Simulation summary

hafnium titanium carbide (Hf<sub>5</sub>Ti<sub>2</sub>C<sub>7</sub>) in No. 12, nitrogen-on-carbon substitution (N<sub>C</sub>) (site 2 of 4), 1 in every 21 substituted
functional: DFT (PBEsol)
density of states within about 0.4 eV of the Fermi level: 0.148 states/eV per atom

C<sub>4</sub>Ce<sub>2</sub>FLi<sub>3</sub>O<sub>12</sub> in No. 194
functional: DFT (PBEsol)
remark: doubtful
density of states within about 0.4 eV of the Fermi level: 0.620 states/eV per atom

VMnAl2 in P4/mmm
functional: DFT-LDA
density of states within about 0.4 eV of the Fermi level: 0.778 states/eV per atom
spin polarisation near the Fermi level: -3.27 %
largest spin moment on one atom: 2.154 μB

ScZrCu<sub>10</sub> intermetallic in No. 47
functional: HISS
density of states within about 0.4 eV of the Fermi level: 0.451 states/eV per atom

ZrAu<sub>2</sub> intermetallic in No. 139, cadmium-on-gold substitution (Cd<sub>Au</sub>), 1 in every 18 substituted
functional: DFT (PBEsol)
density of states within about 0.4 eV of the Fermi level: 0.553 states/eV per atom

palladium silver telluride (Pd<sub>4</sub>Ag<sub>3</sub>Te) in No. 139, neutral silver vacancy (V<sub>Ag</sub>) (14-fold site), 32-atom supercell
functional: MS-B86bl
density of states within about 0.4 eV of the Fermi level: 0.456 states/eV per atom

manganese germanide (Mn<sub>5</sub>Ge<sub>3</sub>) in No. 229
functional: HSE06 hybrid DFT
density of states within about 0.4 eV of the Fermi level: 0.431 states/eV per atom
spin polarisation near the Fermi level: -35.07 %
largest spin moment on one atom: 3.378 μB
measured: Mn5Ge3 (hexagonal D8_8 (Mn5Si3 type), P63/mcm): ordered moment = 2.82 μB (single crystal, for Mn, 2 K, isothermal dc magnetization)

HfTiAg<sub>2</sub> intermetallic in No. 35
functional: r2SCAN+SOC
density of states within about 0.4 eV of the Fermi level: 0.537 states/eV per atom

HfTaNb2S8, sheet
functional: r2SCAN+SOC
density of states within about 0.4 eV of the Fermi level: 0.373 states/eV per atom

Be<sub>12</sub>Mo intermetallic in No. 139, neutral beryllium-on-molybdenum antisite defect (Be<sub>Mo</sub>), 52-atom supercell
functional: mBEEF
density of states within about 0.4 eV of the Fermi level: 0.152 states/eV per atom

C<sub>4</sub>GePbSi<sub>14</sub> in No. 1
functional: r2SCAN meta-GGA
density of states within about 0.4 eV of the Fermi level: 0.046 states/eV per atom
energy of mixing from GeSi7C2 and PbSi7C2 in the Cm structure: 1.015 meV/atom

Pt<sub>2</sub>Ga<sub>3</sub> intermetallic in No. 12
functional: HSE06 hybrid DFT
density of states within about 0.4 eV of the Fermi level: 0.186 states/eV per atom